DFT results

O in P42/mnm / r2SCAN+D3(BJ) (remark: doubtful) / atomic volume 17.9 Å^3/atom
C5H5ClIN in #11, -0.75% uniaxial strain along [001] / MACE-MPA-0+D3(BJ) (machine-learned potential) (remark: doubtful: it relaxed to a cell whose proportions differ from the given one's by over 8%) / atomic volume 14.6 Å^3/atom [observed: unstrained C5H5ClIN (P21/m): volume = 14.63 Å³/atom (295 K, diffraction)]
SrAu2Ga2 in #129, at 3 GPa / r²SCAN / atomic volume 20.6 Å^3/atom
MAX-phase Ta2GaC, at 8 GPa / PET-OMat-S (machine-learned potential) / atomic volume 13.9 Å^3/atom
Ba2SbGeAs in #11 / r²SCAN / atomic volume 34.4 Å^3/atom
In4BNP4 in R3m, -1.2% uniaxial strain along [0001] / PET-OMat-S+D3(BJ) (machine-learned potential) / atomic volume 20.4 Å^3/atom
Al5N3Sb2 in #139 / GGA-PBEsol / atomic volume 15.0 Å^3/atom
CsHgAlP2 in #12 / r²SCAN / atomic volume 29.8 Å^3/atom
Ba2InO3Br in #129 / MACE-MPA-0 (machine-learned potential) / atomic volume 21.3 Å^3/atom
Mg4Hg2STe5 in #156 / PET-MAD-S 1.6 (machine-learned potential) / atomic volume 25.9 Å^3/atom
LaCoGa5 in #123 / r²SCAN / atomic volume 18.4 Å^3/atom
NbNi5 in F-43m, at 6 GPa / r²SCAN / atomic volume 11.3 Å^3/atom
LaPdPb in #187 / TPSS / atomic volume 25.6 Å^3/atom
In2GeS in #31, at 1.5 GPa / GGA-PBEsol / atomic volume 26.7 Å^3/atom
KNbS3 in #38 / PET-OMAD-S (machine-learned potential) / atomic volume 23.0 Å^3/atom
Li2HgSiS3Se in #9 / GGA-PBEsol / atomic volume 21.4 Å^3/atom
ZrMo2Se4Te2 in #8, +1.5% biaxial strain in the (010) plane / r2SCAN+rVV10 / atomic volume 24.3 Å^3/atom
C7H4BrNO in #4, at 1 GPa / rVV10 / atomic volume 10.7 Å^3/atom [observed: C7H4BrNO (P21) at ambient pressure: volume = 11.71 Å³/atom (100 K, diffraction)]
Mn6Fe3Co2Ni in #8 / GGA-PBEsol / atomic volume 10.1 Å^3/atom
Ta5Mo in #65, at 4 GPa / GGA-PBEsol / atomic volume 16.9 Å^3/atom
ZrVN2 in #156 / MACE-MPA-0 (machine-learned potential) / atomic volume 10.5 Å^3/atom
Zr6RuRh in #139 / PET-OMat-S (machine-learned potential) / atomic volume 20.3 Å^3/atom
In2Ga2P3Sb in #8, +3% biaxial strain in the (010) plane / GGA-PBEsol / atomic volume 25.7 Å^3/atom
CrAs2 in Pnn2, at 7.5 GPa / MACE-MPA-0+D3(BJ) (machine-learned potential) (remark: doubtful: it relaxed to a cell whose proportions differ from the given one's by over 8%) / atomic volume 15.4 Å^3/atom
YLuN2 in #164 / PET-MAD-S 1.6 (machine-learned potential) / atomic volume 13.9 Å^3/atom
HfNi4Cd in #216 / r2SCAN+rVV10 / atomic volume 13.0 Å^3/atom
C6F8O4 in #2 / HSE06+D3 / atomic volume 12.5 Å^3/atom
Ce2O2Cl5 in Cmmm, -0.75% biaxial strain in the (010) plane / SevenNet-l3i5 (machine-learned potential) / atomic volume 29.2 Å^3/atom
Zn2HgP6F6 in C2/m / vdW-DF3-opt1 / atomic volume 15.7 Å^3/atom
Cr2TiTe2Se2 in Cm / PET-OMat-S (machine-learned potential) / atomic volume 22.4 Å^3/atom
Mg4La4Li3CdIn4 in #215 / r²SCAN / atomic volume 25.6 Å^3/atom
NiPd2CuSn4 in #12 / GGA-PBEsol / atomic volume 18.6 Å^3/atom